Simulation summary

compound & symmetry & case & theory & remark & result & observed \\
\hline
SiO2 & Ama2 & -1% biaxial strain in the (100) plane & non-SCC DFTB (tight binding) & - & E(ε) − E(0) 0.618 meV per atom; avg. in-plane stress (+ = tension) -0.694 GPa & - \\
Hf2SnGeO8 & Cm & - & mBJ & doubtful & reciprocal of the direction-averaged inverse hole effective mass 8.717 mₑ & - \\
CsCl-type CsI & Pm-3m & - & SevenNet-0 (machine-learned potential) & - & bulk modulus 10 GPa & bulk modulus 12.6 GPa (CsCl type, 286 K, adiabatic, from single-crystal constants, ultrasonic pulse) \\
Sr$_2$VIrO$_6$ & C2/m & - & r2SCAN & - & magnetization M 0.00 Bohr magnetons per atom & - \\
Al$_2$O$_3$ & R3m & - & PBE & - & cell volume per atom 9.4 Å³/atom & Al2O3 (R-3c): volume 8.47 Å³/atom (diffraction) \\
La$_2$Ni$_{15}$In$_{11}$ & Cm & - & PBE & - & formation energy from the elements -0.22 eV per atom & - \\
NaLiMg2F6 & Amm2 & +2% biaxial strain in the (100) plane & HSE06@PBE & - & calculated band gap 9.18 eV & - \\
Mg$_2$Zn$_2$Se$_3$Te & P3m1 & - & PET-MAD-S 1.6 (machine-learned potential) & - & bulk modulus 48 GPa & - \\
InGa$_5$P$_6$ & P3m1 & - & PBE0@PBE & - & calculated band gap 2.39 eV & - \\
Zn2GaAl3O8 & Cm & +2.4% biaxial strain in the (100) plane & PBEsol & - & cell volume per atom 10.4 Å³/atom & - \\
ZrPt3Si2Ge2 & Pm & - & PBEsol & - & density of states within about 0.2 eV of the Fermi energy 0.493 states/eV per atom & - \\
chalcopyrite ZnSiAs2 & I-42d & -2% biaxial strain in the (100) plane & PBEsol+U & - & average electron effective mass 0.34 mₑ & - \\
rutile MgF2 & P42/mnm & -0.8% uniaxial strain along [110] & PBE & - & average strain perpendicular to the loading direction 0.123 % & - \\
ScBi2TiO6 & R3 & -4.5% biaxial strain in the (0001) plane & PBEsol & - & density of states within about 0.2 eV of the Fermi energy 0.528 states/eV per atom & - \\
Sc$_2$InGaO$_6$ & P-3m1 & +0.75% uniaxial deformation along [0001] & PBE & - & total (electronic + ionic) dielectric constant 31.8 & - \\
ScCu2InO4 & C2/m & -1.5% biaxial strain in the (010) plane & PBEsol & - & calculated direct band gap 1.338 eV & - \\
MgZrO3 & I4/mcm & - & PBEsol & doubtful & reciprocal of the direction-averaged inverse hole effective mass 0.949 mₑ & - \\
BaSrNiAsO$_6$ & F-43m & - & MACE-MPA-0 (machine-learned potential) & - & bulk modulus 129 GPa & - \\
Si$_2$GeSn & Pm & - & PET-MAD-S 1.6 (machine-learned potential) & - & cell volume per atom 24.2 Å³/atom & - \\
LaAlO$_3$ & P3m1 & - & B3LYP & - & calculated band gap 4.39 eV & LaAlO3 (amorphous): band gap 5.6 eV \\
Hg$_3$P$_2$ & Pn-3m & - & r2SCAN & - & cell volume per atom 25.2 Å³/atom & - \\
Zn$_3$SSe$_2$ & I-4m2 & -3% uniaxial deformation along [001] & PBE & - & E(ε) − E(0) 2.845 meV per atom; uniaxial normal stress (compression negative) -1.381 GPa & - \\
BiSbIBr$_5$ & - & sheet & PBE & doubtful & CBM depth below vacuum 4.33 eV & - \\
LiC & Immm & -0.75% (100) biaxial strain & PBE & - & reciprocal of the direction-averaged inverse hole effective mass 1.828 mₑ; E(ε) − E(0) 0.677 meV per atom; avg. in-plane stress (+ = tension) -1.040 GPa & - \\
2H-WSe$_2$ & - & -1.6% uniaxial deformation along [1-100] & MACE-MPA-0+D3(BJ) (machine-learned potential) & - & cell volume per atom 20.4 Å³/atom & unstrained WSe2 (P63/mmc): volume 20.26 Å³/atom (diffraction) \\
Rb$_2$K$_2$Mn$_2$O$_5$ & P2$_1$/c & - & PBE+U & - & cell volume per atom 19.2 Å³/atom & - \\
Mg$_2$ZnS$_3$ & P-3m1 & - & PBE & - & calculated band gap 1.56 eV & - \\
GeSi3O8 & C2/m & +0.5% biaxial strain in the (100) plane & PBE & - & a 8.536 Å; b 5.527 Å; c 4.321 Å; density ρ 4.642 g/cm3; average distance from each atom to its closest neighbor 1.793 Å; minimum first-shell coordination distance d$_{min}$ of O 1.776 Å & - \\
Y$_2$ScInN$_4$ & Pmmm & - & PBE & - & minimum optical phonon frequency ω$_{min}$ at the Γ point (imaginary modes negative) 50.62 1/cm & - \\
Si$_4$CGe$_3$ & Amm2 & - & GFN1-xTB (tight binding) & - & cell volume per atom 19.7 Å³/atom & - \\
TaAs & Fm-3m & - & optB88-vdW & - & formation energy from the elements 0.06 eV per atom & - \\
L10 CoPt & - & - & LAK & - & magnetization M 1.23 Bohr magnetons per atom & net moment 1.2 μB/atom \\